Calculated properties

YB$_{12}$ (Fm$\bar{3}$m, cubic) was studied in PET-MAD-S 1.6 (machine-learned potential), where its E$_{form}$ equals -0.28 eV atom⁻¹. Experiment gives Ni3Se2 (R32) a formation enthalpy of -179.5 kJ/mol (298.15 K, direct reaction calorimetry). Ni$_{3}$Se$_{2}$ (Cmcm, orthorhombic) was studied in GGA-PBEsol, where its E$_{form}$ equals -0.21 eV atom⁻¹. V$_{3}$RhGaTe$_{8}$ (R3m, rhombohedral) was studied in r²SCAN (remark: doubtful: it includes the strain energy of another functional's geometry), where its E$_{form}$ equals -0.41 eV atom⁻¹. Tl$_{2}$NiCl$_{5}$ (I4mm, tetragonal) was studied in GGA-PBEsol, where its E$_{form}$ equals -0.79 eV atom⁻¹. NaLi$_{2}$Ba$_{3}$SbBi$_{2}$ (Imm2, orthorhombic) was studied in SevenNet-l3i5 (machine-learned potential), where its E$_{form}$ equals -0.83 eV atom⁻¹. Experimentally, BiTe (P-3m1) has a formation enthalpy of -34 kJ/mol (298 K, EMF of concentration cells). BiTe (F$\bar{4}$3m, cubic) was studied in r²SCAN, where its E$_{form}$ equals 0.24 eV atom⁻¹. AuCuSb (P2$_{1}$3, cubic) was studied in BEEF-vdW, where its E$_{form}$ equals 0.04 eV atom⁻¹. Sr4Ga6O12S (I-43m) was studied in SevenNet-l3i5+D3(BJ) (machine-learned potential), where its E$_{form}$ equals -2.25 eV atom⁻¹.